Computed values

| Compound | Symmetry | Case | Theory | Remark | Result | measured |
|---|---|---|---|---|---|---|
| rhombohedral cadmium gallate (CdGa₂O₄) | R3m, no. 160 | [11̄00]–[0001] shear strain: +3% | HSE06@PBE | - | theoretical lowest direct bandgap 3.096 eV | unstrained CdGa2O4 (Fd-3m): band gap 3.5 eV (powder, diffuse reflectance) |
| tetragonal Nd₂PdO₄ | I4/mmm, no. 139 | - | DFT-PBEsol | - | ΔE_f -2.61 eV per atom | - |
| CuPt-ordered InAlP2 | R3m | +2.25% uniaxial strain along [11-20] | PET-OMat-S+D3(BJ) (machine-learned potential) | - | volume 23.0 A^3/atom | - |
| hexagonal bismuth arsenide (BiAs) | P6₃mc, no. 186 | - | revPBE | - | energy relative to the R3m phase 74.30 meV/atom | - |
| tetragonal IrCuAl₂ | P4/mmm, no. 123 | - | DFT-PBE | - | average DOS within approximately ±0.2 eV of the Fermi level 0.276 states/eV per atom; Fermi velocity averaged over the Fermi surface 7.059 10⁵ m/s; Hill shear modulus 73.21 GPa; E_Hill 191.1 GPa; elastic constant C11 236.6 GPa; elastic constant C12 123.1 GPa | - |
| Al2B2N3As | P-6m2 | - | LDA+SOC | - | theoretical band gap E_g 0.59 eV | - |
| cubic OsGe | P2₁3, no. 198 | biaxially strained by +0.8% in the (111) plane | PET-OMAD-S+D3(BJ) (machine-learned potential) | without LO-TO splitting | ω_max(Γ) 315 cm^-1 | - |
| tetragonal yttrium nickel borocarbide (YNi₂B₂C) | I4/mmm, no. 139 | under 3 GPa pressure | DFT-PBE | - | theoretical band gap E_g 0.00 eV | YNi2B2C (I4/mmm) at ambient pressure: band gap 0 eV (a metal, no gap) |
| La-123 (La-123) | - | +3% uniaxial strain parallel to [001] | PBE+D3(BJ) | doubtful | average DOS within approximately ±0.4 eV of the Fermi level 0.343 states/eV per atom | - |
| orthorhombic Hf₂NbMoSi₄ | Pmmm, no. 47 | - | DFT-PBE | - | calculated density 8.337 g/cm³; mean nearest-neighbour distance 2.610 Å; unit cell dimension a 3.653 Å; b-axis length 4.723 Å; c 7.598 Å; ⟨d_NN⟩ (Nb site, 4-fold coordination) 2.591 Å | - |
| Ga3AlN3As | R3m | - | DFT-PBEsol | - | average DOS within approximately ±0.2 eV of the Fermi level 0.141 states/eV per atom | - |
| hexagonal GaSn | P6₃/mmc, no. 194 | - | DFT (LDA) | - | average DOS within approximately ±0.2 eV of the Fermi level 0.438 states/eV per atom; Fermi velocity averaged over the Fermi surface 10.79 10⁵ m/s | - |
| orthorhombic HfSi₅C₄Ge₂ | Pmm2, no. 25 | biaxially strained by +1.6% in the (100) plane, cell otherwise fixed | DFT-PBE | doubtful | elastic strain energy 7.367 meV/atom | - |
| W2Re | Fmmm | - | DFT-PBEsol | - | calculated density 19.96 g/cm³; mean nearest-neighbour distance 2.700 Å; unit cell dimension a 3.130 Å; b-axis length 4.435 Å; c 13.27 Å; ⟨d_NN⟩ (Re site, 8-fold coordination) 2.707 Å | - |
| MoTeO6 | Pmn21 | +2% biaxial strain in the (010) plane | rev-vdW-DF2 | doubtful | average DOS within approximately ±0.4 eV of the Fermi level 0.181 states/eV per atom | - |
| cubic ScRuGa₂ | Fm3̄m, no. 225 | - | SevenNet-0 (machine-learned potential) | - | volume 15.8 A^3/atom | - |
| AlGaMgO4 | R3m | - | MACE-MPA-0 (machine-learned potential) | - | volume 10.6 A^3/atom | - |
| rhombohedral Sc₃Al₂N₅ | R3̄m, no. 166 | biaxially strained by +2% in the (112̄0) plane | DFT-PBE | - | elastic strain energy 11.97 meV/atom; average in-plane stress (σ_xx + σ_yy)/2 (tensile > 0) 9.192 GPa | - |
| tetragonal Fe₂CoMn | P4/mmm, no. 123 | - | PET-OMat-S (machine-learned potential) | - | B_0 93 GPa | - |
| Hf₂Zr₂Se₄Te₃S | - | two-dimensional structure, uniaxial strain of -1% parallel to the shortest primitive vector | DFT-PBE | doubtful | vacuum work function 4.93 eV | - |
| trigonal YScAl₂O₆ | P3̄m1, no. 164 | biaxially strained by -1.2% in the (101̄0) plane | CHGNet 0.3.0 (machine-learned potential) | - | elastic strain energy 2.420 meV/atom; average in-plane stress (σ_xx + σ_yy)/2 (tensile > 0) -2.902 GPa | - |
| trigonal In₄Se₃S | P3m1, no. 156 | - | PET-MAD-S 1.6+D3(BJ) (machine-learned potential) | - | B_0 30 GPa | - |
| Mg2Cd2P2BrCl | C2 | +1.5% uniaxial strain along [010], other dimensions held | HSE06@PBE | - | theoretical lowest direct bandgap 2.672 eV | - |
| tetragonal BaCu₂Se₂ | I4/mmm, no. 139 | - | PBE+D3 | - | volume 21.1 A^3/atom | volume 21.52 Å³/atom (diffraction) |